## PbSnS2 [P21/c], temperature: 300
r²SCAN+rVV10 results
c-axis phonon thermal conductivity κph at T = 300 K (Boltzmann transport equation, r²SCAN meta-GGA): 0.90 W/(m·K)
experiment: PbSnS2 (alloy, Pnma): thermal conductivity 0.4 W/(m K) (95% dense, 295 K, laser flash)

## SnONH [P2_1/m], temperature: 300
r²SCAN+rVV10 results
c-axis phonon thermal conductivity κph at T = 300 K (Boltzmann transport equation, r²SCAN meta-GGA): 13.09 W/(m·K)

## Be2GeO4 [R-3], temperature: 300
r2SCAN results
c-axis phonon thermal conductivity κph at T = 300 K (Boltzmann transport equation, r²SCAN meta-GGA): 43.06 W/(m·K)
phonon thermal conductivity divided by linear expansion coefficient at 300 K from r2SCAN: 11.08 MW/m

## Rb3TlRe4Se10 [R3], temperature: 300
r²SCAN+rVV10 results
c-axis phonon thermal conductivity κph at T = 300 K (Boltzmann transport equation, r²SCAN meta-GGA): 0.32 W/(m·K)

## Cs2Ge2Te5 [C2/c], temperature: 300
r²SCAN+rVV10 results
c-axis phonon thermal conductivity κph at T = 300 K (Boltzmann transport equation, r²SCAN meta-GGA): 0.20 W/(m·K)

## InF3 [Cmcm], temperature: 300
r2SCAN results
c-axis phonon thermal conductivity κph at T = 300 K (Boltzmann transport equation, r²SCAN meta-GGA): 2.56 W/(m·K)

## HfSiO4 [I41/amd], temperature: 300, grain: 20
r2SCAN results
c-axis phonon thermal conductivity κph at T = 300 K (Boltzmann transport equation, r²SCAN meta-GGA): 22.18 W/(m·K)
experiment: thermal conductivity 13.3 W/(m K) (polycrystal, 97.6% dense, 303 K, laser flash and hot disk)

## BeB2C2 [Pmmn], temperature: 300
r2SCAN results
c-axis phonon thermal conductivity κph at T = 300 K (Boltzmann transport equation, r²SCAN meta-GGA): 161.45 W/(m·K)
lattice thermal conductivity enhancement on isotopic purification at 300 K (r2SCAN): 6.7 %

## orthorhombic ZnGeN2 [Pna21], temperature: 300, grain: 20
r2SCAN results
c-axis phonon thermal conductivity κph at T = 300 K (Boltzmann transport equation, r²SCAN meta-GGA): 68.84 W/(m·K)

## AlWSiON3 [P3m1], temperature: 300
r²SCAN+rVV10 results
c-axis phonon thermal conductivity κph at T = 300 K (Boltzmann transport equation, r²SCAN meta-GGA): 5.43 W/(m·K)

## ordered CdAs0.5P0.5 [P2_12_12_1], temperature: 300
r²SCAN+rVV10 results
c-axis phonon thermal conductivity κph at T = 300 K (Boltzmann transport equation, r²SCAN meta-GGA): 1.82 W/(m·K)

## Li3La2BiTe2O12 [I4_122], temperature: 300
r2SCAN results
c-axis phonon thermal conductivity κph at T = 300 K (Boltzmann transport equation, r²SCAN meta-GGA): 1.24 W/(m·K)

## MgHg2ZnTe4 [I-42m], temperature: 300
r²SCAN+rVV10 results
c-axis phonon thermal conductivity κph at T = 300 K (Boltzmann transport equation, r²SCAN meta-GGA): 0.71 W/(m·K)

## SrPb4Se5 [I4/m], temperature: 300
r²SCAN+rVV10 results
c-axis phonon thermal conductivity κph at T = 300 K (Boltzmann transport equation, r²SCAN meta-GGA): 1.42 W/(m·K)

## rutile ZnF2 [P42/mnm], temperature: 300
r2SCAN results
c-axis phonon thermal conductivity κph at T = 300 K (Boltzmann transport equation, r²SCAN meta-GGA): 9.19 W/(m·K)

## tetragonal BiOCl [P4/nmm], temperature: 300
r²SCAN+rVV10 results
c-axis phonon thermal conductivity κph at T = 300 K (Boltzmann transport equation, r²SCAN meta-GGA): 1.40 W/(m·K)
experiment: thermal conductivity 1.2 W/(m K) (polycrystal, in the basal plane, 295 K)